PBEsol predicts that LaCuSnS3 (P21/m) has a magnetization M of 0.00 μ_B/atom.
r2SCAN+U predicts that Cr2Os3O10 (P42/mnm, #136) has a largest atom-resolved magnetic moment of 2.36 Bohr magnetons, a magnetization of 0.23 T and an unsigned degree of spin polarisation at EF of 41 %.
HSE06 gives BiB2O3F3 (P1, #1) a calculated band gap of 6.14 eV.
r2SCAN+U gives CoI6 (I-4, #82) a calculated smallest valence-to-conduction band separation at the same k-point of 1.63 eV.
r2SCAN+rVV10 predicts that Dy3CdC (Pm-3m, #221) has a mean atomic volume of 23.5 Å^3/atom.
r2SCAN+U gives PrMnGeO5 (P-1, #2) (remark: 4f moments left out) a largest atom-resolved magnetic moment of 3.31 Bohr magnetons, a magnetization of 0.00 T and an energy gain of the FM state over the most stable alternative spin configuration of -1 meV per magnetic atom.
PBE gives PbF4 (P-1, #2) a ρ_calc of 3.84 g/cm3, a formation energy ΔEcp relative to the most competing phases of 21 meV per atom and an atomisation energy per atom of 3.32 eV/atom. Experiment gives PbF4 (I4/mmm) a density of 6.7 g/cm³ (293 K) and a cohesive energy of 3.02 eV per atom (heats of formation).
r²SCAN predicts that NaBaInSb2 (I-4m2, #119) has a mean atomic volume of 32.3 Å^3/atom.
r²SCAN predicts that HfCuSn (P63/mmc) has a shear modulus of elasticity of 54 GPa and a modulus of elasticity of 139 GPa.
PBE predicts that NaLiSb2O4 (Pc) has a mean atomic volume of 19.1 Å^3/atom.
r²SCAN gives Ca4EuO5 (I4/m, #87) a mean atomic volume of 14.3 Å^3/atom.
r²SCAN gives SrPd2Hg (P63/mmc, #194) (NM calculation) a ρ_calc of 8.95 g/cm3, an atomisation energy per atom of 3.17 eV/atom and a density of states at the Fermi level of 0.32 per eV per atom.
r²SCAN gives CsTaSe3 (P63mc, #186) a formation energy from the elements of -1.18 eV/atom.
r²SCAN predicts that CrSBr (Pmmn, #59) has a ρ_calc of 3.86 g/cm3, a formation energy ΔEcp relative to the most competing phases of -13 meV per atom and an atomisation energy per atom of 3.67 eV/atom. Experimentally, CrSBr (Pmmn) has a density of 4.099 g/cm³ (single crystal, 294 K, X-ray density, single-crystal X-ray diffraction).
r²SCAN gives LiSr2Mg2N3 (P3m1, #156) a magnetization M of 0.00 μ_B/atom.
r²SCAN predicts that LiRhB (Fddd, #70) has a mean atomic volume of 12.1 Å^3/atom.
r²SCAN gives Cs7KPdP (Pm, #6) a ρ_calc of 2.14 g/cm3, a formation energy ΔEcp relative to the most competing phases of 3 meV per atom, an atomisation energy per atom of 1.48 eV/atom and a density of states at the Fermi level of 0.89 per eV per atom.
r2SCAN+D4 predicts that Cu3Si2Te2O13 (P-1, #2) has a magnetization M of 0.00 μ_B/atom.
r²SCAN predicts that LaIrZn2 (Cmcm, #63) has a shear modulus of elasticity of 19 GPa and a modulus of elasticity of 53 GPa.
PBE gives Cu2MnF6 (P-3m1) a magnetization M of 0.33 μ_B/atom.
r2SCAN+U predicts that MnSnCl4 (Fdd2, #43) has a ρ_calc of 3.28 g/cm3 and a formation energy ΔEcp relative to the most competing phases of 54 meV per atom.
an optimally tuned hybrid (PBE-based, with a spin-orbit correction) predicts that vacancy-ordered double perovskite Cs2SnBr6 (Fm-3m, #225) has a calculated lowest direct band gap minus fundamental band gap from the optimally tuned hybrid of 0.00 eV.
PBE predicts that Ca2Ni (R-3m, #166) has a magnetization M of 0.00 μ_B/atom.
r2SCAN+U gives NaNiO2 (P2/c, #13) a largest atom-resolved magnetic moment of 1.67 Bohr magnetons, a magnetization of 0.00 T and an energy gain of the FM state over the most stable alternative spin configuration of -1 meV per magnetic atom. Experiment gives NaNiO2 (monoclinic Jahn-Teller distorted layered structure, C2/m) an ordered moment of 1 μB (powder, for Ni, neutron diffraction).